With HSE06+D3, we obtain for sulfuryl chloride (Fdd2, orthorhombic) (at 2 GPa) an a of 9.923 angstrom, a b-axis lattice constant of 14.43 angstrom, a c-axis length of 5.349 angstrom, a volumetric mass density of 2.340 g/cm3, an avg. NN distance r_NN of 1.633 angstrom and a minimum first-shell distance around O of 1.407 angstrom.

With HSE06, we obtain for Hg2CdS2Se (Cmc21, orthorhombic) (at 4.5 GPa) an a of 12.44 angstrom, a b-axis lattice constant of 7.181 angstrom, a c-axis length of 6.784 angstrom, a volumetric mass density of 7.200 g/cm3, an avg. NN distance r_NN of 2.517 angstrom and a minimum first-shell distance around Se of 2.600 angstrom.

Calculations on gallium bismuthide (I4/m, tetragonal) (at 1 GPa) with r2SCAN yield an a of 11.27 angstrom, a c-axis length of 3.224 angstrom, a volumetric mass density of 9.041 g/cm3, an avg. NN distance r_NN of 2.890 angstrom, a minimum first-shell distance around Bi of 2.983 angstrom and a longest Bi bond length in the first coordination shell of 3.862 angstrom.

Calculations on V3IrRh (Cmmm) with r2SCAN yield an a of 4.155 angstrom, a b-axis lattice constant of 15.75 angstrom, a c-axis length of 4.156 angstrom, a volumetric mass density of 10.94 g/cm3 and an avg. NN distance r_NN of 2.530 angstrom.

Calculations on trilayer nickelate La438 (at 8 GPa) with r2SCAN yield an a of 3.882 angstrom, a c-axis length of 25.68 angstrom, a volumetric mass density of 7.378 g/cm3, an avg. NN distance r_NN of 2.116 angstrom, a minimum first-shell distance around Ni of 1.941 angstrom and a longest Ni bond length in the first coordination shell of 1.942 angstrom. In the lab, La4Ni3O8 (I4/mmm) at ambient pressure shows a = 3.971, c = 26.106 Å (diffraction).

With r2SCAN+D3(BJ), we obtain for PdGeSe4 (P2/m) an a of 6.255 angstrom, a b-axis lattice constant of 3.627 angstrom, a c-axis length of 6.259 angstrom, a volumetric mass density of 6.119 g/cm3, an avg. NN distance r_NN of 2.507 angstrom and a lattice parameter β (conventional cell) of 108.9 degrees.

With PBEsol, we obtain for Ba3MoO6 (C2/m) an a of 10.39 angstrom, a b-axis lattice constant of 6.035 angstrom, a c-axis length of 6.267 angstrom, a volumetric mass density of 6.093 g/cm3, an avg. NN distance r_NN of 2.134 angstrom and a lattice parameter β (conventional cell) of 123.1 degrees.

Calculations on CrPbCs2Cl6 (Fm-3m, cubic) (spins alternating (001) planes) with PBEsol yield an a of 10.52 angstrom, a volumetric mass density of 4.205 g/cm3 and an avg. NN distance r_NN of 2.731 angstrom.

Calculations on VLiSe2 (P-3m1, trigonal) (at 4 GPa) with PBEsol yield an a of 3.565 angstrom, a c-axis length of 6.031 angstrom, a volumetric mass density of 5.399 g/cm3, an avg. NN distance r_NN of 2.533 angstrom and a mean V-site bond distance (CN = 8) of 2.640 angstrom. In the lab, VLiSe2 (1T, P-3m1) at ambient pressure shows a = 3.58, c = 6.36 Å.

With r2SCAN, we obtain for Zr4PSe5 (C2/m, monoclinic) (+1.6% biaxial strain in the (001) plane) an a of 16.82 angstrom, a b-axis lattice constant of 3.821 angstrom, a c-axis length of 7.567 angstrom, a volumetric mass density of 5.532 g/cm3, an avg. NN distance r_NN of 2.660 angstrom and a minimum first-shell distance around Se of 2.679 angstrom.

Calculations on PbTm3B (Pm-3m, cubic) with PBEsol yield an a of 4.946 angstrom, a volumetric mass density of 9.950 g/cm3 and an avg. NN distance r_NN of 2.678 angstrom.

With r2SCAN, we obtain for Al2In4Sb3As3 (P-4m2, tetragonal) an a of 4.380 angstrom, a c-axis length of 18.61 angstrom, a volumetric mass density of 5.130 g/cm3, an avg. NN distance r_NN of 2.644 angstrom, a minimum first-shell distance around Sb of 2.662 angstrom and a longest Sb bond length in the first coordination shell of 2.795 angstrom.

Calculations on Cr4Mo2V3 (P-3m1, trigonal) (at 15 GPa) with r2SCAN yield an a of 4.096 angstrom, a c-axis length of 7.559 angstrom, a volumetric mass density of 8.357 g/cm3, an avg. NN distance r_NN of 2.476 angstrom, a minimum first-shell distance around Mo of 2.503 angstrom and a longest Mo bond length in the first coordination shell of 2.890 angstrom.

With r2SCAN, we obtain for C14 Co2Ta (-1% biaxial strain in the (0001) plane) an a of 4.664 angstrom, a c-axis length of 7.764 angstrom, a volumetric mass density of 13.57 g/cm3, an avg. NN distance r_NN of 2.465 angstrom, a minimum first-shell distance around Co of 2.323 angstrom and a longest Co bond length in the first coordination shell of 2.365 angstrom. Measurements on unstrained Co2Ta (α, MgZn2 type, P63/mmc) find a = 4.797, c = 7.827 Å (X-ray diffraction) and a density of 12.73 g/cm³ (X-ray density, X-ray diffraction).

Calculations on NiIrMo2Si2 (F-43m, cubic) (at 2 GPa) with r2SCAN yield an a of 11.36 angstrom, a volumetric mass density of 9.053 g/cm3, an avg. NN distance r_NN of 2.401 angstrom, a minimum first-shell distance around Ir of 2.447 angstrom, a longest Ir bond length in the first coordination shell of 2.560 angstrom and a relative change in volume ΔV/V_0 of -0.903 %.

With r2SCAN, we obtain for Ag5Ti2 (R-3m, rhombohedral) (at 6 GPa) an a of 2.873 angstrom, a c-axis length of 48.41 angstrom, a volumetric mass density of 9.142 g/cm3, an avg. NN distance r_NN of 2.818 angstrom, a minimum first-shell distance around Ti of 2.728 angstrom and a longest Ti bond length in the first coordination shell of 2.873 angstrom.

Calculations on Pt2WSe3Te3 (Cm, monoclinic) (at 4 GPa) with r2SCAN+rVV10 yield an a of 19.87 angstrom, a b-axis lattice constant of 3.691 angstrom, a c-axis length of 5.429 angstrom, a volumetric mass density of 9.959 g/cm3, an avg. NN distance r_NN of 2.559 angstrom and a mean W-site bond distance (CN = 8) of 2.908 angstrom.

Calculations on Fe2UP2 (P4/nmm, tetragonal) with PBEsol yield an a of 3.862 angstrom, a c-axis length of 8.814 angstrom, a volumetric mass density of 10.40 g/cm3, an avg. NN distance r_NN of 2.348 angstrom, a minimum first-shell distance around U of 2.914 angstrom and a longest U bond length in the first coordination shell of 3.400 angstrom.

Calculations on ZnAs2Te (R3m) (-0.5% biaxial strain in the (0001) plane) with HSE06+D3 yield an a of 3.968 angstrom, a c-axis length of 21.52 angstrom, a volumetric mass density of 5.820 g/cm3, an avg. NN distance r_NN of 2.519 angstrom, a minimum first-shell distance around As of 2.457 angstrom and a longest As bond length in the first coordination shell of 2.574 angstrom.

With r2SCAN, we obtain for BaSrMg2In6 (C222) (-3% biaxial strain in the (001) plane) an a of 6.536 angstrom, a b-axis lattice constant of 12.27 angstrom, a c-axis length of 6.884 angstrom, a volumetric mass density of 5.788 g/cm3, an avg. NN distance r_NN of 2.984 angstrom and a minimum first-shell distance around Ba of 3.552 angstrom.

With HSE06, we obtain for Zn2HgMgTe4 (R3m, rhombohedral) an a of 4.469 angstrom, a c-axis length of 44.03 angstrom, a volumetric mass density of 5.665 g/cm3 and an avg. NN distance r_NN of 2.716 angstrom.

Calculations on IrCuMo4WTa (Pmm2, orthorhombic) (+3% biaxial strain in the (010) plane) with r2SCAN yield an a of 5.079 angstrom, a b-axis lattice constant of 4.868 angstrom, a c-axis length of 5.176 angstrom, a volumetric mass density of 13.03 g/cm3, an avg. NN distance r_NN of 2.554 angstrom and a minimum first-shell distance around Cu of 2.735 angstrom.

Calculations on CoScC (P42/mmc, tetragonal) (spins alternating (001) planes) with PBEsol yield an a of 3.531 angstrom, a c-axis length of 6.028 angstrom, a volumetric mass density of 5.121 g/cm3 and an avg. NN distance r_NN of 1.951 angstrom.

With HSE06, we obtain for GaAlLi2K4P4 (I222, orthorhombic) (at 4 GPa) an a of 5.950 angstrom, a b-axis lattice constant of 5.939 angstrom, a c-axis length of 14.19 angstrom, a volumetric mass density of 2.589 g/cm3, an avg. NN distance r_NN of 2.687 angstrom and a minimum first-shell distance around Ga of 2.403 angstrom.